Calculated properties

NiLaBN (space group #129), under biaxial strain of +1.5% in the (100) plane by PET-MAD-S 1.6 (machine-learned potential) → cell volume per atom 13 Å³/atom [measured: unstrained NiLaBN (P4/nmm): volume = 13.29 Å³/atom (diffraction)]
ReMoS2Te2 (space group #44), under biaxial strain of +2.4% in the (001) plane by PET-OMAD-S (machine-learned potential) → cell volume per atom 22 Å³/atom